First-principles data

Within DFT-r2SCAN, the (311) surface of monoclinic Hf2ZrO6 (space group P21/c) is found to have a surface energy of 1.43 J/m2.

The (10-14) surface of rhombohedral Sc2GeSe (space group R-3m) was studied in DFT-r2SCAN, where its adsorption energy of whole H2 in r2SCAN equals -0.18 eV.

Within DFT-r2SCAN, the (061) surface of orthorhombic Sc2PtGe6 (space group Cmmm) is found to have a work function of 4.36 eV.

Within r2SCAN+rVV10, monoclinic Tl5Cu4Sc10S20 (space group P2/m) is found to have a mean surface energy of the equilibrium shape of 0.41 J/m², a share of the equilibrium shape on its main form of face of 58 %, a flatness of the equilibrium shape of 2.71, an elongation of the equilibrium shape of 1.08, a sphericity of the equilibrium shape of 0.73 and a formation energy of a 5 nm particle of -1.478 eV per atom.

In experiments on La2TeO6 (P212121), the optical gap is 4.3 eV (roughly, at an unstated temperature, from a diffuse-reflectance Tauc plot, on a powder). Within DFT-HSE06, La2TeO6 (space group P1) is found to have a theoretical least direct gap of 4.86 eV.

A neutral O vacancy in SrY2Co2Si3O12 (space group I41/acd) was studied in r2SCAN+U, where its change of the net moment by a vacancy equals 0.00 μB.

Within DFT-r2SCAN, the (1-20) surface of triclinic CsRbPbS3 (space group P-1) is found to have an ionization potential of 5.41 eV.

Within DFT-r2SCAN, Sc2Zr3PbB8Bi (space group P3m1) is found to have a formation energy of -0.84 eV/atom.

Within DFT-r2SCAN, the helium interstitial in orthorhombic GdTi4C2O4 (space group Cmcm) is found to have a binding energy of one added He atom of -2.46 eV, a volume that one added He atom takes up of 5.9 Å³ and a change of the cell's net moment with one He atom added of -0.05 μB.

Within DFT-r2SCAN, Fe5GaAl2 (space group I4/mmm) is found to have a magnetisation of 1.40 T and a size of the spin polarisation at Fermi level of 44 %.

orthorhombic HfCu6Ga2Al2Ge2 (space group Immm) was studied in DFT-PBEsol, where its volume equals 13.9 Å³/atom.

Within r2SCAN+U ΔSCF, scaled to measurement, monoclinic dibarium trisilicate (space group P21) is found to have an estimated energy of Ce³⁺'s lowest 4f-5d absorption of 3.92 eV.

Within DFT-r2SCAN, monoclinic SrCaAlTaO6 (space group Pc) is found to have a bulk modulus of 188 GPa.

Within DFT-HSE06, orthorhombic Ba2HoGaSe5 (space group Cmc21) is found to have a density of 5.64 g/cm³ and an energy above competing phases of 8 meV/atom.

monoclinic AlCrO3 (space group C2/c) was studied in DFT-HSE06, where its largest atomic moment equals 2.45 μB, its magnetisation equals 0.00 T and its lead of parallel spins over the best other order equals -14 meV per magnetic atom.

tetragonal Fe4CoSb4 (space group I4/m) was studied in DFT-r2SCAN, where its largest atomic moment equals 2.74 μB, its magnetisation equals 0.81 T, its size of the spin polarisation at Fermi level equals 6 % and its lead of parallel spins over the best other order equals 17 meV per magnetic atom.

Within DFT-HSE06, K2Li2TiO4 (space group P21/c) is found to have a theoretical least direct gap of 5.95 eV.

Within revTPSS, orthorhombic platinum silicide (space group Pnma) is found to have a magnetic moment of 0.00 μB/atom.

triclinic TiMo6S8 (space group P1) was studied in DFT-r2SCAN, where its formation energy equals -0.91 eV/atom.

Within DFT-r2SCAN, tetragonal MgHf2ON2 (space group P4/nmm) is found to have a magnetic moment of 0.00 μB/atom.

Within DFT-r2SCAN, tetragonal Si29Te (space group I-4) is found to have a density of 2.54 g/cm³, an energy above competing phases of 78 meV/atom, a cohesive energy of 4.52 eV/atom and a states at Fermi level of 0.17 per eV per atom.

Within DFT-r2SCAN, rhombohedral Y4TiGe3O14 (space group R-3m) is found to have a bulk modulus of 213 GPa.

monoclinic HfZrO2S2 (space group P21) was studied in DFT-r2SCAN, where its magnetic moment equals 0.00 μB/atom.

Within DFT-r2SCAN, hexagonal Y2ZnSe4 (space group P63mc) is found to have a bulk modulus of 59 GPa.

Within DFT-r2SCAN, Y24UMo3O48 (space group R-3) is found to have a magnetic moment of 0.00 μB/atom.

K2Os2O9 (space group P-1) was studied in DFT-r2SCAN, where its formation energy equals -1.33 eV/atom.

Within HSEsol, rhombohedral Ba4SrH4(CN2)3 (space group R-3m) is found to have a theoretical least direct gap of 4.17 eV, a theoretical band gap with spin-orbit coupling of 3.83 eV, a density of 3.65 g/cm³ and an energy above competing phases of 30 meV/atom.

The (001) surface of triclinic GdZn7TiV15O48 (space group P1) was studied in DFT-r2SCAN, where its surface energy equals 0.78 J/m2.

Within r2SCAN+rVV10, tetragonal CsAg2Zn2AsTe2 (space group P-4m2) is found to have a magnetic moment of 0.00 μB/atom.

Measurements on Sc2Se3 (Fddd) find a band gap of 2.13 eV. Within DFT-HSE06, orthorhombic scandium(III) selenide (space group Fddd) is found to have a theoretical band gap of 1.38 eV.

Ba4AgCu3S4F4 (space group P-42m) was studied in DFT-HSE06, where its theoretical band gap equals 2.81 eV.

MnNiSi (space group F-43m) was studied in DFT-r2SCAN, where its volume equals 13.5 Å³/atom.